crystal & space group & case & measured & functional & remark & theoretical bandgap energy [eV] \\
\hline
Zr5Al15La3O37 & Cc & with the lattice vectors of La3Al15Ti5O37 & - & HSE06 & doubtful: the cells may differ in a second way, such as a distortion that only some of them made, so their differences needn't come from the stated change & 5.41 \\
SiO2 & P21 & - & SiO2 (amorphous, fused silica): band gap = 8.9 eV & PBEsol+D3 & - & 5.61 \\
U3O8 & Cmmm & - & U3O8 (Amm2): band gap = 1.89 eV (film, UV-vis spectroscopy) & HSE06 & doubtful & 2.60 \\
C14H12F4Br2N2 & P21/c & - & - & HSE06+D3 & - & 4.63 \\
ZnCu2GeS4 & Ama2 & biaxially strained by -3% in the (001) plane & unstrained ZnCu2GeS4 (orthorhombic, Pmn21): band gap = 2.04 eV & M06 & doubtful: the result may owe much to the strain of another method's geometry & 2.16 \\
AgYBaSe3 & Cmcm & - & - & TASK & - & 2.41 \\
Pb6CdSTe6 & R3m & +1% biaxial strain in the (0001) plane & - & HSE06 & - & 1.03 \\
rock-salt InN & - & biaxially strained by -2.4% in the (001) plane & unstrained InN (P63mc): band gap = 0.7 eV (photoluminescence) & WC & doubtful: the gap is so narrow that the bands may be crossed or inverted & 0.02 \\
NbVI6 & P-31m & - & - & HSE06+D3(BJ) & - & 0.88 \\
La2RhIn8 & P4/mmm & - & - & WC & - & 0.00 \\
Co2Pt3 & R-3m & - & - & PBEsol & - & 0.00 \\
Pt2SnSe6 & C2/m & +1% [010] uniaxial strain, lateral dimensions fixed & - & HSE06+D3(BJ) & doubtful: a control may not isolate what it is meant to, or may not be quite as described & 0.96 \\
GaIn3P3As & Amm2 & - & - & GW (G₀W₀@HSE06) & - & 1.17 \\
Al6Zn2Fe & P-62m & biaxially strained by -0.5% in the (0001) plane & - & PBEsol+DMFT & - & 0.00 \\
Hg4PbMg2S7 & R3m & - & - & r²SCAN & - & 0.54 \\
Ir4Ru3 & I4/mmm & - & - & r²SCAN & - & 0.00 \\
Al2In2Li4Se3S5 & P1 & biaxially strained by +1% in the (100) plane & - & mTASK & - & 4.31 \\
Ca2IrAlO6 & C2/m & - & - & PBEsol & - & 0.00 \\
Al7Sb5As2 & R3m & +2% biaxial strain in the (0001) plane & - & HSE06 & - & 1.02 \\
Ni2CoTa & P4/mmm & - & - & r²SCAN+SOC & - & 0.00 \\
PtZr3S6Se2 & P3m1 & -4.5% (0001) biaxial strain, out-of-plane dimension fixed & - & B3PW91 & - & 0.93 \\
C10H16N2O2 & P-1 & 0.5 GPa & - & r²SCAN & - & 3.32 \\
PbIr & P63/mmc & - & - & r²SCAN & - & 0.00 \\
GaCo2Ir2Mn2Si & P-4m2 & biaxially strained by +1.5% in the (001) plane & - & HISS & - & 0.00 \\
RbAgC2 & P42/mmc & - & - & rMGGAC & - & 2.94 \\
LuOH & R-3m & - & - & r²SCAN+SOC & - & 3.14 \\
Co2RhInC & P4/mmm & with the lattice vectors of MgRhCo2C & - & rSCAN & - & 0.00 \\
UPdSb2 & P4/nmm & - & - & LDA (VWN) & - & 0.00 \\
Pb4Mg3S7 & R-3m & under +1.5% shear between [1-100] and [0001] & - & r²SCAN & - & 0.21 \\
ordered SnSe0.5Te0.5 & Cm & +0.5% axial strain in the [100] direction & - & rev-vdW-DF2 & - & 0.27 \\
Cd2Al2SiGeO8F2 & C2 & -2.4% uniaxial strain along [010], other dimensions held & - & DSH & - & 6.46 \\
GeSi3C3Sn & P3m1 & -2% axial strain in the [0001] direction & - & HSE06 & - & 0.00 \\